Simulation summary

With r²SCAN+U, we obtain for In3CrO6 (R-3) a pressure derivative of the band gap of 14.6 meV/GPa, a calculated bandgap volume deformation potential α_V of -2.61 eV, a calculated direct band gap deformation potential ∂E_g,dir/∂ln V of -2.58 eV, a normalized volume derivative of the magnetic moment, (V/M)(dM/dV) of 0.19 and a K of 179 GPa. Calculations on Bi2V3(PO4)6 (P1) with r²SCAN+U yield a pressure derivative of the band gap of -71.5 meV/GPa, a calculated bandgap volume deformation potential α_V of 4.84 eV, a calculated direct band gap deformation potential ∂E_g,dir/∂ln V of 4.85 eV, a normalized volume derivative of the magnetic moment, (V/M)(dM/dV) of 0.15 and a K of 67.7 GPa. Calculations on GaAl3N4 (Pmn2_1) with DFT-r2SCAN yield a pressure derivative of the band gap of 40.3 meV/GPa, a calculated bandgap volume deformation potential α_V of -8.35 eV, a calculated direct band gap deformation potential ∂E_g,dir/∂ln V of -8.35 eV and a K of 207 GPa. Calculations on V3O5F3 (Cc) with r²SCAN+U yield a pressure derivative of the band gap of -28.9 meV/GPa, a calculated bandgap volume deformation potential α_V of 1.59 eV, a calculated direct band gap deformation potential ∂E_g,dir/∂ln V of 1.29 eV, a normalized volume derivative of the magnetic moment, (V/M)(dM/dV) of -0.03 and a K of 55.0 GPa. With DFT-r2SCAN, we obtain for BaCaSc2F10 (I4/mmm) a pressure derivative of the band gap of 27.2 meV/GPa, a calculated bandgap volume deformation potential α_V of -2.91 eV, a calculated direct band gap deformation potential ∂E_g,dir/∂ln V of -3.25 eV and a K of 107 GPa. Calculations on CuNiSbS3 (P2_12_12_1) with DFT-r2SCAN yield a pressure derivative of the band gap of -20.8 meV/GPa, a calculated bandgap volume deformation potential α_V of 1.13 eV, a calculated direct band gap deformation potential ∂E_g,dir/∂ln V of 1.13 eV and a K of 54.1 GPa. Calculations on AgFeS2 (I-42d) with DFT-r2SCAN yield a pressure derivative of the band gap of -23.3 meV/GPa, a calculated bandgap volume deformation potential α_V of 1.54 eV, a calculated direct band gap deformation potential ∂E_g,dir/∂ln V of 1.07 eV, a normalized volume derivative of the magnetic moment, (V/M)(dM/dV) of 0.34 and a K of 66.1 GPa. Calculations on SnVSbO6 (P-31c) with r²SCAN+U yield a pressure derivative of the band gap of 32.1 meV/GPa, a calculated bandgap volume deformation potential α_V of -6.53 eV, a calculated direct band gap deformation potential ∂E_g,dir/∂ln V of -6.54 eV, a normalized volume derivative of the magnetic moment, (V/M)(dM/dV) of 0.09 and a K of 203 GPa. With DFT-r2SCAN, we obtain for potassium sulfamate (Pbcm) a pressure derivative of the band gap of 131 meV/GPa, a calculated bandgap volume deformation potential α_V of -3.32 eV, a calculated direct band gap deformation potential ∂E_g,dir/∂ln V of -3.80 eV and a K of 25.3 GPa. With DFT-r2SCAN, we obtain for BiAsO4 (I41/a) a pressure derivative of the band gap of 21.2 meV/GPa, a calculated bandgap volume deformation potential α_V of -3.01 eV, a calculated direct band gap deformation potential ∂E_g,dir/∂ln V of -3.31 eV and a K of 142 GPa. Calculations on chromium nitride (Immm) with DFT-r2SCAN yield a pressure derivative of the band gap of -4.6 meV/GPa, a calculated bandgap volume deformation potential α_V of 1.23 eV, a calculated direct band gap deformation potential ∂E_g,dir/∂ln V of 0.76 eV, a normalized volume derivative of the magnetic moment, (V/M)(dM/dV) of 0.50 and a K of 266 GPa. In the lab, CrN (Pnma) shows a bulk modulus of 262 GPa (powder, 295 K, synchrotron XRD in a diamond-anvil cell). Calculations on Ba3ScIrO6 (R-3c) with DFT-r2SCAN yield a pressure derivative of the band gap of 22.2 meV/GPa, a calculated bandgap volume deformation potential α_V of -2.57 eV, a calculated direct band gap deformation potential ∂E_g,dir/∂ln V of -2.57 eV and a K of 116 GPa. Calculations on SrCaNF (R3m) with DFT-r2SCAN yield a pressure derivative of the band gap of 62.5 meV/GPa, a calculated bandgap volume deformation potential α_V of -4.07 eV, a calculated direct band gap deformation potential ∂E_g,dir/∂ln V of -4.16 eV and a K of 65.0 GPa. With DFT-r2SCAN, we obtain for CoPSe (P21/c) a pressure derivative of the band gap of 1.6 meV/GPa, a calculated bandgap volume deformation potential α_V of -0.23 eV, a calculated direct band gap deformation potential ∂E_g,dir/∂ln V of -0.74 eV and a K of 139 GPa. Calculations on CoScTe (F-43m) with DFT-r2SCAN yield a pressure derivative of the band gap of 10.3 meV/GPa, a calculated bandgap volume deformation potential α_V of -1.25 eV, a calculated direct band gap deformation potential ∂E_g,dir/∂ln V of -2.69 eV and a K of 121 GPa. With DFT-r2SCAN, we obtain for Cu2ZnSiTe2Se2 (C2) a pressure derivative of the band gap of 59.5 meV/GPa, a calculated bandgap volume deformation potential α_V of -3.76 eV, a calculated direct band gap deformation potential ∂E_g,dir/∂ln V of -3.76 eV and a K of 63.2 GPa.